First-principles data

- hcp silver (space group P6_3/mmc, No. 194): DFT-PBE K_0 91 GPa; vs experiment: Ag (Fm-3m): bulk modulus 103.8 GPa (300 K, adiabatic)
- zincblende cadmium sulphide: DFT-PBE (remark: doubtful) mean clamped-ion dielectric constant 6.338, polarization-averaged long-wavelength refractive index 2.518; vs experiment: electronic permittivity 5.27 (zincblende), refractive index 2.5 (hawleyite, at 589 nm)
- Ba2ZrTiO6 (space group P4/mmm), +3% biaxial strain in the (001) plane: DFT-PBEsol lattice parameter a 4.229 Å, unit-cell parameter c 8.013 Å, mass per unit volume 5.908 g/cm^3, avg. NN distance r_NN 2.199 Å, minimum distance from Ti to its nearest neighbors 1.910 Å, longest Ti bond length in the first coordination shell 2.114 Å
- Cs2FeGaS4 (space group C2, No. 5): DFT-r2SCAN net spin moment 0.00 Bohr magnetons per atom